{"compound": "Ta2PdS6", "system": "W(Ta) center in a sheet, 25% W", "method": "DFT-PBEsol", "DOS near EF (about ±0.4 eV) [states/eV per atom]": 0.179}
{"compound": "α-ThSi2-type lanthanum disilicide (100)", "space_group": "I41/amd, no. 141", "system": "4.3 Å film", "method": "DFT-PBE", "remark": "doubtful: it includes the strain energy of another functional's geometry", "surface energy σ [J/m^2]": 1.04}
{"compound": "tetragonal tungsten(VI) sulfide", "space_group": "P4/ncc, no. 130", "system": "neutral V(W) center, 32-atom cell, W-rich", "method": "SevenNet-0 (machine-learned potential)", "remark": "doubtful: it relaxed to a cell whose proportions differ from the given one's by over 8%", "formation energy E_f [eV]": 2.09}
{"compound": "RhCo", "space_group": "P63/mmc", "method": "DFT-PBE", "volume [Å3/atom]": 12.9}
{"compound": "orthorhombic titanium monosilicide (100)", "space_group": "Cmmm, no. 65", "system": "14.5 Å film", "method": "PW91", "DOS near EF (about ±0.2 eV) [states/eV per atom]": 0.661}
{"compound": "CdCl2-type cadmium dibromide", "system": "freestanding sheet, 2 layers", "method": "HSEsol", "calculated direct band gap [eV]": 4.205, "observed": "bulk CdBr2 (R-3m): band gap = 4.5 eV"}
{"compound": "rhombohedral ScSbSe2Te", "space_group": "R3m, no. 160", "system": "freestanding sheet, 1 layer", "method": "PBE+D3(BJ)", "average nearest-neighbor distance [angstrom]": 2.805, "separation of the outermost nuclei along the surface normal [angstrom]": 6.775, "a-axis lattice constant [angstrom]": 3.989}
{"compound": "rhombohedral NiO8ICl", "space_group": "R3, no. 146", "method": "DFT (LDA)", "maximum spin magnetic moment on a single atom [Bohr magnetons]": 1.530}
{"compound": "cubic Si4Ge3C", "space_group": "P-43m, no. 215", "system": "neutral C(i) center, 32-atom cell", "method": "GFN1-xTB (tight binding)", "DOS near EF (about ±0.4 eV) [states/eV per atom]": 0.318}
{"compound": "rhombohedral CdPSe3", "space_group": "R-3, no. 148", "method": "PET-OMAD-S+D3(BJ) (machine-learned potential)", "GH [GPa]": 19.46, "Young's modulus E in the Hill approximation [GPa]": 49.81, "C11 [GPa]": 87.22, "C12 [GPa]": 30.78, "C13 [GPa]": 20.48, "C33 [GPa]": 44.02}
{"compound": "hexagonal rhenium", "space_group": "P63/mmc, no. 194", "system": "neutral V(Re) center (site 2 of 2), 36-atom cell", "method": "DFT (LDA)", "DOS near EF (about ±0.4 eV) [states/eV per atom]": 0.808}
{"compound": "In2Ga3AlN6", "space_group": "Pm", "system": "neutral Ga vacancy (site 2 of 3), 24-atom cell, from the pure elements", "method": "DFT-PBE", "formation energy E_f [eV]": 6.53}
{"compound": "Ti2Ni2In", "space_group": "P42/mnm", "system": "(100) surface, 10.3 Å film", "method": "DFT-PBEsol", "E_vac − EF [eV]": 3.87}
{"compound": "β-trisilicon tetranitride (0001)", "space_group": "P63/m, no. 176", "system": "4.4 Å film", "method": "optB88-vdW", "calculated direct band gap [eV]": 1.305, "observed": "bulk Si3N4 (Fd-3m): band gap = 5.05 eV"}
{"compound": "rhombohedral PbSnSTe (11-20)", "space_group": "R3m, no. 160", "system": "4.3 Å film", "method": "DFT-HSE06", "IP [eV]": 4.99}
{"compound": "ZrTiN2", "space_group": "R-3m", "system": "neutral Ti-on-Zr antisite, 32-atom cell", "method": "DFT-PBEsol", "DOS near EF (about ±0.4 eV) [states/eV per atom]": 0.378}
{"compound": "orthorhombic Si2CSn", "space_group": "Pmn21, no. 31", "method": "DFT-r2SCAN", "average electron effective mass [m_e]": 0.31}
{"compound": "orthorhombic ZrGe2SiO8", "space_group": "Cmmm, no. 65", "method": "DFT-PBEsol", "volume [Å3/atom]": 9.9}
{"compound": "triclinic SiGe", "space_group": "P1, no. 1", "system": "Al(Si) center (site 5 of 5), 1 in 15", "method": "PET-OMat-S (machine-learned potential)", "substitutional energy [eV]": 0.26}
{"compound": "orthorhombic silver tetraiodobismuthate", "space_group": "Imma, no. 74", "method": "DFT-r2SCAN", "a-axis lattice constant [angstrom]": 8.683, "lattice parameter b [angstrom]": 8.816, "cell parameter along the c axis [angstrom]": 12.61, "density ρ [g/cc]": 5.676, "average nearest-neighbor distance [angstrom]": 3.058, "average distance between Ag and its 6 nearest neighbours [angstrom]": 3.093}
{"compound": "SrCaTi2O6", "space_group": "I-42m", "method": "rigid-ion Morse (force field)", "volume [Å3/atom]": 11.7}
{"compound": "monoclinic diniobium pentoxide", "space_group": "P21/m, no. 11", "system": "freestanding sheet, 2 layers", "method": "HSE06@PBE", "electron affinity (EA) [eV]": 5.61, "observed": "Nb2O5 (phase not stated): electron affinity = 4.25 eV (from conduction band minimum versus vacuum)"}
{"compound": "trigonal B2NP", "space_group": "P3m1, no. 156", "system": "neutral P(B) center (4-fold site), 36-atom cell, from the pure elements", "method": "LAK", "remark": "doubtful: it includes the strain energy of another functional's geometry", "formation energy E_f [eV]": 6.18}
{"compound": "tetragonal CsTlClBr (110)", "space_group": "P4mm, no. 99", "system": "10.3 Å film", "method": "DFT-PBEsol", "remark": "doubtful: it includes the strain energy of another functional's geometry", "surface energy σ [J/m^2]": 0.09}
{"compound": "Td-WSe2", "space_group": "Pmn21", "system": "Sb substituting for Se (site 4 of 4), 12.5% Sb", "method": "PBE+D3(BJ)", "a-axis lattice constant [angstrom]": 3.303, "lattice parameter b [angstrom]": 6.076, "cell parameter along the c axis [angstrom]": 12.36, "mean distance between the dopant and its 3 nearest neighbours [angstrom]": 2.809, "per-atom volume change ΔV/V0 [%]": 0.657}
{"compound": "trigonal PtAsBr", "space_group": "P3m1, no. 156", "method": "DFT-PBE", "remark": "doubtful: it includes the strain energy of another functional's geometry", "ΔEf [eV atom⁻¹]": -0.30}
{"compound": "tetragonal magnesium dicarbide (001)", "space_group": "I4/mmm, no. 139", "system": "16.9 Å film", "method": "HSE06@PBE", "calculated band-gap energy [eV]": 3.21}
{"compound": "Sn3S2Se4", "space_group": "Cm", "method": "r²SCAN+D3(BJ)", "calculated band-gap energy [eV]": 1.05}
{"compound": "delafossite copper(I) gallium oxide (11-20)", "space_group": "R-3m, no. 166", "system": "5.9 Å film", "method": "DFT-r2SCAN", "surface energy σ [J/m^2]": 1.12}
{"compound": "monoclinic sodium manganese(III) oxide", "space_group": "P2/c, no. 13", "method": "DFT-HSE06", "calculated widest DOS gap near the Fermi level EF [eV]": 3.800, "calculated energy separation between the highest filled and lowest empty states [eV]": 3.800, "maximum spin magnetic moment on a single atom [Bohr magnetons]": 3.296, "observed": "NaMnO2 (C2/m): ordered moment = 2.92 μB (for Mn, neutron powder diffraction)"}
{"compound": "BiSb3Se6", "system": "freestanding sheet", "method": "DFT-PBEsol", "a-axis lattice constant [angstrom]": 4.025, "lattice parameter b [angstrom]": 6.982, "separation of the outermost nuclei along the surface normal [angstrom]": 6.896}
{"compound": "TiPdSi2", "space_group": "Pmc21", "method": "MACE-MPA-0 (machine-learned potential)", "remark": "without LO-TO splitting", "ω_max(Γ) [1/cm]": 344}